SrAu3Ga2 [P6/mmm] / PET-OMat-S (machine-learned potential) / atomic volume: 21.2 Å3/atom
ordered Pd4Te0.5Se0.5 [No. 5], biaxially strained by +2% in the (001) plane / r2SCAN / longest Se bond length in the first coordination shell: 2.593 Å / perpendicular strain ε_⊥ along the (001) normal: -3.079 %
AlW5 [C2/m] / EAM (force field) (remark: without LO-TO splitting) / highest-frequency Γ mode without LO–TO splitting: 320 cm⁻¹
TaW2Mo5 [No. 139] / PBEsol / atomic volume: 15.6 Å3/atom
CuC2N3 (copper(I) dicyanamide) [No. 63], +1% [001] uniaxial strain / r²SCAN+D3(BJ) / electron band mass: 0.36 m_0
Sc2Ti3N4 [No. 164], biaxially strained by -1% in the (0001) plane / optPBE-vdW / atomic volume: 11.2 Å3/atom
AuPd3 [Cmmm], at 3 GPa / HSE06 / atomic volume: 15.3 Å3/atom
Ti4CuAl [No. 123], biaxially strained by -1.5% in the (110) plane / r2SCAN / atomic volume: 15.7 Å3/atom
VNb3Mo3Al [R3] / RPA@r²SCAN / E_f: -0.13 eV/atom
LuNb2Al4 [No. 139], biaxially strained by +3% in the (001) plane / r2SCAN / perpendicular strain ε_⊥ along the (001) normal: -2.126 %
Fe3Co3Ni [I4mm], +2.4% biaxial strain in the (110) plane, other dimensions held / SevenNet-l3i5 (machine-learned potential) (remark: doubtful: it relaxed to a cell whose proportions differ from the given one's by over 8%) / elastic strain energy: 29.02 meV per atom / mean in-plane stress (negative in compression): 15.80 GPa
In3GaP4 [I-42m] / r²SCAN0 / calculated lowest direct bandgap: 2.484 eV [measured: In0.75Ga0.25P (P63mc): band gap = 1.6 eV (nanostructure, 10 K, photoluminescence assigned to band-to-band emission)]